DFT-r2SCAN run on Ni2AgSb (space group Fm-3m), on the lattice of Ni2CuSb finished: mean distance to the closest neighbouring atom = 2.565 Å, mean bond length between the Ag site and its 8 nearest neighbours = 2.565 Å
HISS run on Mg4IrAuSn2 intermetallic (space group P-6m2, hexagonal) finished: DOS near E_F (about ±0.2 eV) = 0.184 states/eV per atom
DFT-PBEsol run on Rb6Cl2I3Br (space group C2, monoclinic) finished: v_L (polycrystal) = 2.485 km/s, transverse sound velocity v_t of the polycrystalline aggregate = 1.364 km/s, Debye temperature (elastic) = 129.7 K
r²SCAN+SOC run on stannite Cu2HgGeS4 (space group I-42m, tetragonal), +0.5% equibiaxial strain in (110) finished: mean atomic volume = 20.0 Å³ per atom; vs experimental value: unstrained Cu2HgGeS4 (I-42m): volume = 19.84 Å³/atom (diffraction)
DFT-r2SCAN run on YZnGa2Al4 intermetallic (space group P4/mmm, tetragonal) finished: DOS near E_F (about ±0.2 eV) = 0.443 states/eV per atom
DFT-PBEsol run on LuAlWO6 (lutetium aluminum tungsten oxide) (space group P312, trigonal) finished: static dielectric constant ε_0 = 23.7
RS-DDH run on CsKWO2F4 (space group Cm, monoclinic), -1.5% equibiaxial strain in (001) finished: computed E_gap = 6.63 eV
DFT-r2SCAN run on thallium cobalt trichloride (space group P6_3/mmc, hexagonal), -2.4% equibiaxial strain in (10-10) finished: mean atomic volume = 23.9 Å³ per atom
PET-MAD-S 1.6 (machine-learned potential) run on LiRhF4 (lithium rhodium fluoride) (space group Cmmm, orthorhombic), +2.4% [010] uniaxial strain finished: lowest q = 0 optical phonon frequency ν_opt (minus sign if imaginary) = 35.50 cm^-1
DFT-r2SCAN run on scheelite-type yttrium orthovanadate (space group I4_1/a, tetragonal), +2% [001] uniaxial strain (remark: without LO-TO splitting) finished: highest-frequency Γ mode without LO–TO splitting = 845 cm^-1; vs experimental value: unstrained YVO4 (I41/a): highest zone-centre phonon = 829.4 cm⁻¹ (Raman scattering)
MACE-MPA-0 (machine-learned potential) run on BaSr2CaPd (space group P4/mmm) (remark: without LO-TO splitting) finished: highest-frequency Γ mode without LO–TO splitting = 170 cm^-1
mBEEF run on ordered AgAlSeTe0.5S0.5 (space group P1, triclinic) finished: enthalpy of formation = -0.69 eV per atom
DFT-PBEsol run on hcp titanium, shear strain of +3% between the [11-20] and [1-100] directions (remark: doubtful: differences from other cells or methods may come from unequal k-meshes, smearings or other settings; without LO-TO splitting) finished: highest-frequency Γ mode without LO–TO splitting = 191 cm^-1
DFT-HSE06 run on RbLiTeI6 (space group P312) finished: mean atomic volume = 46.7 Å³ per atom
MS-B86bl run on AlB2-type niobium diboride, shear strain of +3.6% between the [11-20] and [0001] directions finished: DOS near E_F (about ±0.2 eV) = 0.335 states/eV per atom, average electron speed at the Fermi level = 8.323 10⁵ m/s, elastic strain energy = 8.736 meV per atom, stress in shear = 8.288 GPa
DFT-PBEsol run on CaH4O2Br2 (space group C2/m, monoclinic) finished: lowest q = 0 optical phonon frequency ν_opt (minus sign if imaginary) = 32.08 cm^-1